Within OFR2, Pt3Zn2Sb (P-3m1) (on the lattice of Rh3Zn2Sb) is found to have a DOS within ~0.2 eV of E_F of 0.345 states/eV per atom. Within DFT-HSE06, rhombohedral CuCrSe2 (R3m) (pressurized to 10 GPa) is found to have a lowest Γ-point phonon frequency excluding acoustic modes (imaginary reported as negative) of 90.34 1/cm. Within GAM, cubic CuSnBi (F-43m) (pressurized to 4.5 GPa) is found to have a lowest Γ-point phonon frequency excluding acoustic modes (imaginary reported as negative) of 95.89 1/cm. Within SevenNet-l3i5 (machine-learned potential), tetragonal AgHg2GaSe4 (I-42m) is found to have a Hill-averaged shear modulus G_H of 13.36 GPa, an E_Hill of 36.45 GPa, a C11 of 57.32 GPa, a C12 of 40.06 GPa, a C13 of 39.19 GPa and a C33 of 52.80 GPa. Within DFT-PBEsol, monoclinic GePtS3Se (C2/m) is found to have a lowest Γ-point phonon frequency excluding acoustic modes (imaginary reported as negative) of 82.91 1/cm. cubic CdRh2In (Fm-3m) was studied in HSEsol (remark: without LO-TO splitting), where its top zone-centre optical mode equals 199 1/cm. triclinic Sr2Al4Te5Se3 (P1) was studied in DFT-PBEsol, where its cell volume per atom equals 29.7 Å3/atom. Within MS0, CsCu3SSe (P3m1) is found to have a hole conductivity effective mass (directional harmonic mean) of 0.608 m_e. tetragonal SnPb2CGe2 (I-4m2) was studied in MACE-MPA-0 (machine-learned potential), where its cell volume per atom equals 26.1 Å3/atom. trigonal GeSiC (P3m1) was studied in r2SCAN+rVV10, where its DOS within ~0.2 eV of E_F equals 0.175 states/eV per atom. Within AM05, monoclinic Sr2ScNbO6 (C2/m) (remark: doubtful) is found to have a hole conductivity effective mass (directional harmonic mean) of 2.140 m_e. monoclinic Ag3In2GaO6 (C2/m) was studied in DFT-PBEsol, where its S-wave velocity of the polycrystalline material equals 2.247 km s⁻¹ and its Debye temperature from elastic constants equals 315.5 K. Within DFT-PBEsol, cubic Ba4Po3S (Pm-3m) is found to have a K_0 of 31 GPa. tetragonal ZrNb (P4/nmm) was studied in DFT-r2SCAN, where its ρλ figure of merit for c-axis transport equals 11.22 10⁻¹⁶ Ω m². tetragonal NbTi2AlB (P4/mmm) (with the lattice vectors of HfTi2AlB) was studied in DFT (LDA), where its DOS within ~0.2 eV of E_F equals 0.682 states/eV per atom. Within PBEsol+DMFT, triclinic Mn2As3P5 (P1) is found to have a largest lasting magnetic moment of any d shell in the paramagnetic regime of 0.123 μ_B, a maximum instantaneous local moment of a d shell of 1.723 μ_B and a ratio of the quasiparticle effective mass to the band mass of 1.234. Within DFT-PBEsol, rhombohedral BaSiF6 (R-3m) is found to have a C33 of 133.1 GPa, a C44 of 19.57 GPa, a ν_H of 0.303, a longitudinal wave velocity of the polycrystalline aggregate of 4.667 km s⁻¹, a S-wave velocity of the polycrystalline material of 2.480 km s⁻¹ and a Debye temperature from elastic constants of 351.7 K. Ca2RhCuGa (Imm2) (at 1 GPa) was studied in HISS, where its DOS within ~0.2 eV of E_F equals 0.352 states/eV per atom. Within DFT-PBEsol, monoclinic Pt2Ge2TeS (P2_1) (pressurized to 10 GPa) (remark: without LO-TO splitting) is found to have a top zone-centre optical mode of 325 1/cm. monoclinic La3GeSeS (C2) was studied in PET-OMAD-S (machine-learned potential), where its largest normal-mode wavenumber at the simulation cell's Brillouin-zone center equals 219.7 1/cm and its mixing energy relative to La3GeSe2 and La3GeS2 in the Immm structure equals 1.369 meV per atom. Within DFT-r2SCAN, K2InScS4 (P-3m1) is found to have a lowest Γ-point phonon frequency excluding acoustic modes (imaginary reported as negative) of 50.51 1/cm, an average high-frequency dielectric constant of 5.038, a static refractive index n(0) averaged over directions of 2.245 and a linear birefringence (e-ray index minus o-ray index) of -0.328. Within DFT-HSE06, ErAl2 (P6/mmm) is found to have a max. atomic spin moment m_s of 3.034 μ_B. Experiment gives ErAl2 (Fd-3m) an ordered moment of 8.8 μB (for Er, neutron diffraction). monoclinic Ta4V4Al3Sn (P2/m) was studied in DFT-r2SCAN, where its computed band gap equals 0.00 eV. hexagonal Re3SnGe2 (P6/mmm) was studied in HSE12s (remark: without LO-TO splitting), where its top zone-centre optical mode equals 275 1/cm. Y2In2SeS5 (Cm) was studied in r2SCAN+D3(BJ), where its density equals 4.149 g cm⁻³, its mean distance to the closest neighbouring atom equals 2.538 angstrom, its lattice parameter a equals 19.73 angstrom, its lattice constant b equals 4.025 angstrom, its length of lattice vector c equals 6.968 angstrom and its ∠(a, c) of the conventional cell equals 110.7 °. Within DFT-HSE06, cubic Ba2MgSeO6 (Fm-3m) (remark: without LO-TO splitting) is found to have a top zone-centre optical mode of 704 1/cm. MoTiCN (R3m) (at 7.5 GPa) was studied in DFT-r2SCAN, where its lowest Γ-point phonon frequency excluding acoustic modes (imaginary reported as negative) equals 170.9 1/cm. Within DFT-r2SCAN, Ru2CuAl (P4mm) is found to have a cell volume per atom of 13.0 Å3/atom. MoO3-II (P21/m) (-1.5% uniaxial strain along [001]) was studied in HISS+SOC, where its computed band gap equals 3.97 eV. Measurements on unstrained MoO3 (orthorhombic, Pnma) find a band gap of 3.03 eV (powder, UV-vis diffuse reflectance). cubic ZrNbGa4 (F-43m) was studied in DFT-PBEsol, where its K_0 equals 137 GPa. hexagonal BaMgPH (P6_3mc) was studied in PET-OMAD-S+D3(BJ) (machine-learned potential), where its cell volume per atom equals 21.5 Å3/atom. Within optB88-vdW, rhombohedral SrAl2Zn2Ga2 (R-3m) (remark: doubtful: it includes the strain energy of another functional's geometry) is found to have an E_form of -0.21 eV per atom.